Task: estimate the AM05 result for tetragonal NbNi2Si2 [#139].
Answer: computed band gap 0.00 eV

Task: estimate the ωB97X result for cubic NaAu [#225].
Answer: computed band gap 4.63 eV

Task: estimate the HSE06 hybrid DFT result for cubic LiZrPdGa [#216] (on the lattice of LiZrPdAl).
Answer: computed band gap 1.07 eV

Q: What does PBEsol+DMFT give for tetragonal VNb2Pt [#131]?
A: The computed band gap is 0.00 eV.

Task: estimate the HSE06 hybrid DFT result for MgHgSn2As4 [I-4].
Answer: computed band gap 0.43 eV

Task: estimate the HSE06 hybrid DFT result for tetragonal InB3N4 [#115].
Answer: computed band gap 2.85 eV

Task: estimate the TASK result for orthorhombic ScSbO4 [#65] (-3% biaxial strain in the (010) plane, other dimensions held).
Answer: computed band gap 3.80 eV

Task: estimate the HSE06 hybrid DFT result for Li2Ta2SeS3 [P3m1].
Answer: computed band gap 1.09 eV

Q: What does HSE06 hybrid DFT give for LiFePb2O6 [R3] (remark: doubtful)?
A: The computed band gap is 1.52 eV.

Task: estimate the TASK result for cubic BaSrGe [#216].
Answer: computed band gap 0.83 eV

Task: estimate the HSE06 hybrid DFT result for Sr2Li2HfSe5 [C2/m] (-1.5% biaxial strain in the (001) plane, other dimensions held).
Answer: computed band gap 1.41 eV

Q: What does HSE06 hybrid DFT give for monoclinic RbNaMgO2 [#15]?
A: The computed band gap is 4.22 eV.

Task: estimate the r2SCAN meta-GGA result for tetragonal ordered CsO4I0.5Br0.5 [#119] (+1.5% biaxial strain in the (001) plane, other dimensions held).
Answer: computed band gap 3.34 eV

Q: What does rSCAN give for tetragonal MgV2Rh3 [#123]?
A: The computed band gap is 0.00 eV.

Task: estimate the HSE06 hybrid DFT result for akimotoite (MgSiO3) [#148] (+4.5% shear strain between [11-20] and [0001]).
Answer: computed band gap 8.12 eV
In the lab, unstrained MgSiO3 (enstatite, Pbca) shows a band gap of 8.8 eV (300 K, normal-incidence specular reflectance).

Q: What does EV93 give for orthorhombic Si2CN4 [#41]?
A: The computed band gap is 4.74 eV.

Q: What does HSE06+D3(BJ) give for trigonal ZrTi2Se6 [#164] (-3.6% uniaxial strain along [1-100])?
A: The computed band gap is 0.00 eV.

Q: What does r2SCAN meta-GGA give for L10 IrMn [P4/mmm] (+2.25% uniaxial strain along [001])?
A: The computed band gap is 0.00 eV.

Task: estimate the r2SCAN meta-GGA result for In2GaP3 [I-4m2] (at 1 GPa).
Answer: computed band gap 1.30 eV

Task: estimate the HSE06 hybrid DFT result for LaMnGa [P4/nmm] (remark: not the ground state).
Answer: computed band gap 0.00 eV

Task: estimate the DFT (PBEsol) result for monoclinic Mg2V2O7 [#12].
Answer: computed band gap 2.44 eV

Q: What does evGW0@PBEsol give for Ga2O3 [Pbcn] (+2% uniaxial strain along [001])?
A: The computed band gap is 4.40 eV.
Experiment gives unstrained Ga2O3 (β) a band gap of 4.6 eV (bulk sample, REELS).

Task: estimate the HSE06 hybrid DFT result for trigonal RbMoSeO6 [#149] (remark: doubtful: a missing or small moment may come from starting with too little spin, or none).
Answer: computed band gap 0.00 eV

Q: What does HSE06 hybrid DFT give for hexagonal ZnTe [#181] (+1.5% uniaxial strain along [0001])?
A: The computed band gap is 1.37 eV.
Experimentally, unstrained ZnTe (F-43m) has a band gap of 2.26 eV (298 K).

Q: What does HSE06 hybrid DFT give for monoclinic TlCu3O2 [#3]?
A: The computed band gap is 0.84 eV.

Task: estimate the HSE06 hybrid DFT result for tetragonal WPd6Zn [#123].
Answer: computed band gap 0.00 eV

Task: estimate the vdW-DF3-opt1 result for BaNi2P2 [I4/mmm] (+3.6% biaxial strain in the (001) plane).
Answer: computed band gap 0.00 eV
In experiments on unstrained BaNi2P2 (I4/mmm), the band gap is 0 eV (a metal, no gap).

Task: estimate the HSE06 hybrid DFT result for alpha-B (+0.75% uniaxial strain along [11-20]).
Answer: computed band gap 2.17 eV
As measured, B (β-rhombohedral, R-3m) has a band gap of 1.56 eV (from band scheme based on experiment).

Task: estimate the HSE12s+SOC result for Ta2Nb2CN [P3m1] (+2% biaxial strain in the (11-20) plane).
Answer: computed band gap 0.00 eV

Task: estimate the r2SCAN meta-GGA result for tetragonal AgPtPd2 [#123] (on the lattice of MgPtPd2).
Answer: computed band gap 0.00 eV

Task: estimate the r2SCAN meta-GGA result for orthorhombic LaRhSi3 [#42].
Answer: computed band gap 0.00 eV
When LaRhSi3 (I4mm) is measured, the band gap is 0 eV (a metal, no gap).

Q: What does r2SCAN+D3(BJ) give for rhombohedral Ti3Mg2 [#166] (-2.4% biaxial strain in the (0001) plane)?
A: The computed band gap is 0.00 eV.